DFT-PBEsol predicts that LaNa₂CsCl₆ (R3, No. 146) has a c33 of 20.27 GPa, a c44 of 6.52 GPa, a Voigt-Reuss-Hill Poisson ratio ν_VRH of 0.329, a v_L (polycrystal) of 2.767 km/s, a transverse sound velocity v_t of the polycrystalline aggregate of 1.398 km/s and a Debye temperature from elastic constants of 149.7 K.
optB88-vdW gives CaPdAlSi2 (I-4m2) a c33 of 193.1 GPa, a c44 of 41.77 GPa, a Voigt-Reuss-Hill Poisson ratio ν_VRH of 0.292, a v_L (polycrystal) of 5.912 km/s, a transverse sound velocity v_t of the polycrystalline aggregate of 3.206 km/s and a Debye temperature from elastic constants of 407.0 K.
DFT-PBEsol gives SiO₂ (I4₁/amd, No. 141) a c33 of 354.3 GPa, a c44 of 162.6 GPa, a Voigt-Reuss-Hill Poisson ratio ν_VRH of 0.230, a v_L (polycrystal) of 10.75 km/s, a transverse sound velocity v_t of the polycrystalline aggregate of 6.365 km/s and a Debye temperature from elastic constants of 1023 K. As measured, SiO2 (amorphous) has a Poisson's ratio of 0.17 and a longitudinal speed of sound of 5.96 km/s (typical value for silica optical fibre). As measured, SiO2 (amorphous, fused quartz) has a transverse speed of sound of 3764 m/s. As measured, SiO2 (quartz, P3121) has a Debye temperature of 560 K (single crystal, low-temperature limit).
DFT-PBEsol predicts that PdKCsC₂ (P3m1, No. 156) has a c33 of 241.5 GPa, a c44 of 4.34 GPa and a Voigt-Reuss-Hill Poisson ratio ν_VRH of 0.332.
hybrid DFT (HSE06) gives AlW₂ (I4/mcm, No. 140) a c33 of 428.2 GPa, a c44 of 122.5 GPa, a Voigt-Reuss-Hill Poisson ratio ν_VRH of 0.296, a v_L (polycrystal) of 5.396 km/s, a transverse sound velocity v_t of the polycrystalline aggregate of 2.906 km/s and a Debye temperature from elastic constants of 390.4 K.
DFT-PBEsol predicts that CsGeP (P3m1) has a c33 of 54.63 GPa, a c44 of 23.98 GPa, a Voigt-Reuss-Hill Poisson ratio ν_VRH of 0.255, a v_L (polycrystal) of 3.682 km/s, a transverse sound velocity v_t of the polycrystalline aggregate of 2.111 km/s and a Debye temperature from elastic constants of 229.9 K.
DFT (r2SCAN) predicts that cinnabar-type HgSe has a c33 of 39.24 GPa, a c44 of 15.30 GPa, a Voigt-Reuss-Hill Poisson ratio ν_VRH of 0.229, a v_L (polycrystal) of 1.909 km/s, a transverse sound velocity v_t of the polycrystalline aggregate of 1.131 km/s and a Debye temperature from elastic constants of 123.1 K. In experiments on HgSe (F-43m), the Poisson's ratio is 0.361 (isotropic average of measured elastic constants) and the Debye temperature is 151 K.
AM05 predicts that Mg₂GeO₄ (I-42m, No. 121) has a c33 of 69.66 GPa, a c44 of 39.39 GPa, a Voigt-Reuss-Hill Poisson ratio ν_VRH of 0.335, a v_L (polycrystal) of 5.773 km/s, a transverse sound velocity v_t of the polycrystalline aggregate of 2.876 km/s and a Debye temperature from elastic constants of 401.3 K. When Mg2GeO4 (olivine structure, Pnma) is measured, the longitudinal speed of sound is 7.31 km/s (polycrystal, bulk density 4.038 g/cm3) and the transverse speed of sound is 4.4 km/s (polycrystal, bulk density 4.028 g/cm3).
DFT-PBEsol gives Sc4InN2S (P-6m2) a c33 of 239.2 GPa, a c44 of 83.37 GPa, a Voigt-Reuss-Hill Poisson ratio ν_VRH of 0.221, a v_L (polycrystal) of 7.046 km/s, a transverse sound velocity v_t of the polycrystalline aggregate of 4.216 km/s and a Debye temperature from elastic constants of 558.6 K.
DFT-PBEsol gives ZnSnF6 (P312) a c33 of 105.6 GPa, a c44 of 39.77 GPa, a Voigt-Reuss-Hill Poisson ratio ν_VRH of 0.261, a v_L (polycrystal) of 4.240 km/s, a transverse sound velocity v_t of the polycrystalline aggregate of 2.413 km/s and a Debye temperature from elastic constants of 341.0 K.
DFT-PBEsol predicts that RhIr₂Mg₃Si₃ (P-62m, No. 189) has a c33 of 151.7 GPa, a c44 of 82.27 GPa, a Voigt-Reuss-Hill Poisson ratio ν_VRH of 0.314, a v_L (polycrystal) of 5.363 km/s, a transverse sound velocity v_t of the polycrystalline aggregate of 2.794 km/s and a Debye temperature from elastic constants of 381.2 K.
DFT-PBEsol gives InGa2BAs4 (R3m) a c33 of 165.3 GPa, a c44 of 36.68 GPa, a Voigt-Reuss-Hill Poisson ratio ν_VRH of 0.270, a H_V (empirical estimate) of 5.907 GPa, a v_L (polycrystal) of 4.790 km/s and a transverse sound velocity v_t of the polycrystalline aggregate of 2.689 km/s.
DFT-PBEsol gives HgZr₅ (P4/mmm, No. 123) a c33 of 139.3 GPa, a c44 of 50.17 GPa, a Voigt-Reuss-Hill Poisson ratio ν_VRH of 0.342, a v_L (polycrystal) of 4.236 km/s, a transverse sound velocity v_t of the polycrystalline aggregate of 2.077 km/s and a Debye temperature from elastic constants of 248.8 K.
DFT-PBEsol predicts that Bi₂CdK₄ (R-3m, No. 166) has a c33 of 27.60 GPa, a c44 of 2.65 GPa, a Voigt-Reuss-Hill Poisson ratio ν_VRH of 0.306, a v_L (polycrystal) of 2.311 km/s, a transverse sound velocity v_t of the polycrystalline aggregate of 1.220 km/s and a Debye temperature from elastic constants of 113.6 K.
DFT-PBEsol predicts that PbKSeI (R3m, No. 160) has a c33 of 39.33 GPa, a c44 of 17.87 GPa, a Voigt-Reuss-Hill Poisson ratio ν_VRH of 0.285, a v_L (polycrystal) of 2.805 km/s, a transverse sound velocity v_t of the polycrystalline aggregate of 1.539 km/s and a Debye temperature from elastic constants of 156.5 K.
DFT-PBEsol gives TlCsBr₂ (R-3m, No. 166) a c33 of 20.69 GPa, a c44 of 12.10 GPa, a Voigt-Reuss-Hill Poisson ratio ν_VRH of 0.328, a v_L (polycrystal) of 2.217 km/s, a transverse sound velocity v_t of the polycrystalline aggregate of 1.123 km/s and a Debye temperature from elastic constants of 109.1 K.